wurtzite ZnTe (space group P63mc) by HSE06 hybrid DFT -> calculated maximum bandgap in the neighbourhood of the Fermi energy 2.244 eV, calculated ε(lowest unoccupied) − ε(highest occupied) 2.244 eV; vs experiment: ZnTe (P63mc): band gap = 2.3 eV (nanostructure, micro-photoluminescence of single nanowires at room temperature)
Mg₂CdHgSe₄ (space group #1), Al-on-Hg substitution (Al_Hg), 1 in 4 by r²SCAN+D4 -> calculated maximum bandgap in the neighbourhood of the Fermi energy 1.583 eV, calculated ε(lowest unoccupied) − ε(highest occupied) 0.000 eV
3R-silver indium oxide by HSE06 hybrid DFT -> calculated maximum bandgap in the neighbourhood of the Fermi energy 1.649 eV, calculated ε(lowest unoccupied) − ε(highest occupied) 1.649 eV; vs experiment: band gap = 1.9 eV (α, delafossite)
HgZnSTe (space group #24), neutral vacancy on the Hg sublattice (V_Hg), 32-atom cell by HISS -> calculated maximum bandgap in the neighbourhood of the Fermi energy 1.839 eV, calculated ε(lowest unoccupied) − ε(highest occupied) 1.839 eV
ordered In₀.₁₂₅Al₀.₈₇₅N (space group #6), Si-on-N substitution (Si_N) (site 5 of 8), 1 in 16 by MVS -> calculated maximum bandgap in the neighbourhood of the Fermi energy 1.301 eV, calculated ε(lowest unoccupied) − ε(highest occupied) 0.000 eV
Sr₄SnO₆ (space group #167), neutral vacancy on the Sr sublattice (V_Sr) (6-fold site), 44-atom cell by HSE06 hybrid DFT -> calculated maximum bandgap in the neighbourhood of the Fermi energy 4.233 eV, calculated ε(lowest unoccupied) − ε(highest occupied) 0.038 eV, net magnetic moment of the simulation cell (spin only) 2 μB, highest spin magnetic moment among all atomic sites 0.201 μB
magnesium sulfate (MgSO₄) (space group #82) by SCAN -> calculated maximum bandgap in the neighbourhood of the Fermi energy 6.343 eV, calculated ε(lowest unoccupied) − ε(highest occupied) 6.343 eV
CdZnSeTe (space group #31) by HSE06 hybrid DFT -> calculated maximum bandgap in the neighbourhood of the Fermi energy 1.263 eV, calculated ε(lowest unoccupied) − ε(highest occupied) 1.263 eV
alpha-Ga2O3 (space group R-3c), Se substituting for Ga, 1 in 16 by HSE06 hybrid DFT -> calculated maximum bandgap in the neighbourhood of the Fermi energy 2.209 eV, calculated ε(lowest unoccupied) − ε(highest occupied) 2.209 eV, net magnetic moment of the simulation cell (spin only) 1 μB, highest spin magnetic moment among all atomic sites 0.308 μB; vs experiment: undoped Ga2O3 (α, corundum, R-3c): band gap = 5.1 eV
hexagonal bismuth phosphate (space group #152), Sb-on-P substitution (Sb_P), 1 in 6 by r²SCANh -> calculated maximum bandgap in the neighbourhood of the Fermi energy 4.282 eV, calculated ε(lowest unoccupied) − ε(highest occupied) 4.282 eV; vs experiment: undoped BiPO4 (P21/c): band gap = 4.49 eV (powder, diffuse reflectance)
KNaPb₂Br₆ (space group #146), Al-on-Pb substitution (Al_Pb) (site 1 of 2), 1 in 6 by SOGGA (remark: doubtful: the moment doesn't fit the electron count, so bands are partly filled on this k-mesh) -> calculated maximum bandgap in the neighbourhood of the Fermi energy 1.987 eV, calculated ε(lowest unoccupied) − ε(highest occupied) 0.000 eV
red lead (Pb₃O₄) (space group #135), As-on-Pb substitution (As_Pb) (6-fold site), 1 in 12 by r2SCAN meta-GGA -> calculated maximum bandgap in the neighbourhood of the Fermi energy 0.800 eV, calculated ε(lowest unoccupied) − ε(highest occupied) 0.000 eV; vs experiment: undoped Pb3O4 (P42/mbc): band gap = 2.1 eV (powder, optical)
Ge₅Si (space group #10), Ga-on-Si substitution (Ga_Si), 1 in 8 by HLE16 -> calculated maximum bandgap in the neighbourhood of the Fermi energy 0.402 eV, calculated ε(lowest unoccupied) − ε(highest occupied) 0.000 eV
VTe₂H (space group #160), Nb-on-vanadium substitution (Nb_V), 1 in 13 by HSE06+D3(BJ) -> calculated maximum bandgap in the neighbourhood of the Fermi energy 1.252 eV, calculated ε(lowest unoccupied) − ε(highest occupied) 1.252 eV
BeCd₂O₃ (space group #36), Zn-on-Cd substitution (Zn_Cd), 1 in 16 by GW (G0W0@r²SCAN) -> calculated maximum bandgap in the neighbourhood of the Fermi energy 2.009 eV, calculated ε(lowest unoccupied) − ε(highest occupied) 2.009 eV
InGaWO₆ (space group #113), Al-on-Ga substitution (Al_Ga), 1 in 4 by HSE06 hybrid DFT -> calculated maximum bandgap in the neighbourhood of the Fermi energy 3.052 eV, calculated ε(lowest unoccupied) − ε(highest occupied) 3.052 eV